compound; symmetry; case; theory; remark; result; experiment
CaBiO2Br; Cmcm; -; r2SCAN+rVV10; -; calculated VBM–CBM gap 3.67 eV; -
CuMgGeO4; Imma; -; r2SCAN; -; cell volume per atom 10.2 Å3/atom; -
Cs2LiMn3F12; R-3m; -; r2SCAN; -; cell volume per atom 15.2 Å3/atom; -
AuAsF8; P-1; -; r2SCAN+D4; -; density 5.00 g/cc; -
MgCr2Te4; Fd-3m; -; r2SCAN fit to orders, Monte Carlo; -; Curie temperature from energy mapping 178 K; -
LaInS2; R-3m; -; DD-r2SCANH with spin-orbit coupling; -; energy by which the lowest direct gap exceeds the band gap with the DD-r2SCANH functional 0.56 eV; -
Mg2NiGa; F-43m; -; r2SCAN; -; "density 4.86 g/cc; cohesive energy (E_coh) 2.85 eV/atom; density of states at the Fermi energy 0.30 per eV per atom"; -
La2ZnO2Cl4; P-4m2; -; r2SCAN; -; cell volume per atom 21.5 Å3/atom; -
HgSiO2; P6/mmm; -; r2SCAN; -; "density 5.64 g/cc; formation energy with respect to competing phases 56 meV atom⁻¹; cohesive energy (E_coh) 4.91 eV/atom; density of states at the Fermi energy 0.01 per eV per atom"; -
LiSrN; P42/mmc; -; r2SCANh; -; formation energy per atom -0.59 eV/atom; -
MgReH9; R3; -; r2SCAN with spin-orbit coupling; -; ΔE_valley (VBM, r2SCAN) 0.000 meV; -
LuMgBC2; Cm; -; r2SCAN; -; bulk modulus K 109 GPa; -
LiFeCl4; P-42c; -; r2SCAN+rVV10; -; magnetic moment 0.00 μB per atom; -
LiLuC; P4/nmm; -; r2SCAN; -; "density 8.43 g/cc; cohesive energy (E_coh) 4.65 eV/atom; density of states at the Fermi energy 0.068 per eV per atom"; -
KRuF6; R-3; -; r2SCAN; -; calculated smallest direct gap 2.25 eV; -
Ge2SiO6; Cmc21; -; r2SCAN+rVV10; -; formation energy per atom -2.16 eV/atom; -
CoZrN; P4/nmm; -; r2SCAN; the magnetic order is undecided; "maximum local moment m_max 1.88 Bohr magnetons; μ_0M 0.00 T; magnitude of the spin polarisation P at the Fermi energy 0.0 %; ferromagnetic stabilization energy relative to the lowest competing magnetic order -2 meV per magnetic atom"; -
Ba2CuF6; Cmce; -; PBEsol; -; calculated VBM–CBM gap 0.93 eV; -
Ca2LuH7; P3m1; -; r2SCANh; -; calculated VBM–CBM gap 0.63 eV; -
CrNbF6; I4/mmm; -; r2SCAN+U fit to orders; -; mean-field Néel temperature T_N from energy mapping 111 K; -
K2Sn2O3; I213; -; r2SCAN+rVV10; -; cell volume per atom 20.2 Å3/atom; K2Sn2O3 (R-3m): volume 21.28 Å³/atom (diffraction)
LiMn2AsO6; R3; -; r2SCAN+U; -; calculated smallest direct gap 0.40 eV; -
Ni9Ga7; Pm-3m; -; r2SCAN; -; magnetic moment 0.00 μB per atom; -
lithium metaphosphate; C2/c; -; HSE06; -; cell volume per atom 11.3 Å3/atom; LiPO3 (P21/c): volume 11.91 Å³/atom (diffraction)
IrSeBr; C2/m; -; r2SCAN+rVV10; -; cell volume per atom 22.7 Å3/atom; -
lithium aluminum sulfate; P-4; -; PBE0; -; formation energy per atom -1.92 eV/atom; -
Hf4Ta3N8; R3m; NSP calculation; r2SCAN; -; cell volume per atom 11.7 Å3/atom; -
Cu3Ge4TcO12; R-3; -; r2SCAN; -; "density 6.60 g/cc; cohesive energy (E_coh) 4.69 eV/atom"; -
BaPtGe2Sb; I4mm; -; r2SCAN; -; "density 8.40 g/cc; formation energy with respect to competing phases 13 meV atom⁻¹; cohesive energy (E_coh) 4.32 eV/atom; density of states at the Fermi energy 0.25 per eV per atom"; -
Li2FeSiO4; Pmn21; -; r2SCAN; -; cell volume per atom 10.2 Å3/atom; volume 10.44 Å³/atom (diffraction)
KNiAsO4; R-3; -; r2SCAN+rVV10; -; bulk modulus K 74 GPa; -
dibarium ferrite; R-3m; -; r2SCAN; -; "maximum local moment m_max 3.39 Bohr magnetons; μ_0M 0.00 T; ferromagnetic stabilization energy relative to the lowest competing magnetic order -366.2 meV per magnetic atom"; BaFeO2.5 (monoclinic vacancy-ordered perovskite, P21/c): ordered moment 3.8 μB (for Fe, 300 K, neutron powder diffraction)